DFT (PBEsol) run on Cs2KCdF6 (C2/m), neutral v_F defect (4-fold site), 30-atom cell, chemical potentials of the pure elements finished: formation energy E_f = 0.58 eV
HSE12 run on Ir2PdSi2 (P4/mbm) finished: density of states within about 0.4 eV of the Fermi energy = 0.237 states/eV per atom
HISS run on PdCuSn2 (P-3m1), neutral Sn-on-Pd antisite, 36-atom cell finished: density of states within about 0.4 eV of the Fermi energy = 0.273 states/eV per atom
DFT (PBEsol) run on Zn2SiO4 (I-42m) finished: electron band mass = 0.35 mₑ
DFT (PBEsol) run on Fr5RbH2Cl4 (Cm), near configuration finished: binding energy E_b of the defect pair (negative for attraction) = -0.018 eV
DFT (PBEsol) run on Au4Al (Cmmm), (010) surface, 4.9 Å film (remark: doubtful) finished: vacuum work function = 4.92 eV
DFT (PBEsol) run on NbNiB (P-62m), Ti_Nb defect, 1 of 9 replaced (remark: doubtful: the average over energy may be far from the value at the Fermi level itself, and can even change the other way) finished: density of states within about 0.4 eV of the Fermi energy = 0.632 states/eV per atom
r2SCAN meta-GGA run on RbAgO2 (C2/c), N_O defect, 1 of 16 replaced finished: calculated largest gap near E_F = 1.616 eV, calculated HOMO-LUMO energy gap ΔE_HL = 1.616 eV
HSE06 hybrid DFT run on Nb3AlC2N2 (P3m1), neutral v_N defect (next to 1 Al and 3 Nb), 32-atom cell, chemical potentials of the pure elements (remark: doubtful: it includes the strain energy of another functional's geometry) finished: formation energy E_f = 2.07 eV
r²SCAN+D3(BJ) run on W2V2S5Se3 (P3m1), neutral Va_V defect (next to 6 S), 36-atom supercell finished: average displacement of first-nearest-neighbor atoms away from the defect site = 0.392 Å, maximum host-atom displacement = 1.018 Å
DFT (PBEsol) run on Ti2PBi (P6_3/mmc), (11-20) face, 7.3 Å thick layer finished: vacuum work function = 4.21 eV
r2SCAN meta-GGA run on Li3BaNb4O12 (Im-3), neutral v_Li defect, 40-atom supercell finished: density of states within about 0.4 eV of the Fermi energy = 0.120 states/eV per atom
r²SCAN+D3(BJ) run on GaS (Cm) finished: volume per atom = 21.5 Å^3/atom [experimental value: GaS (P63/mmc): volume 21.57 Å³/atom (diffraction)]
DFT (PBEsol) run on Ga5N2As2Sb (R3m), Sn substituting for As (site 1 of 2), 1 in 8 finished: substitution energy = 1.29 eV
PET-OMat-S (machine-learned potential) run on La4YCu5 (P4/mmm), (110) face, 5.0 Å thick layer finished: surface energy σ = 0.64 J m⁻²
DFT-LDA run on MoCr, film, in (010) orientation,, ~11 Å slab cut parallel to {110} of the cubic parent structure, with Ti occupying the outermost Cr sites finished: vacuum work function = 4.97 eV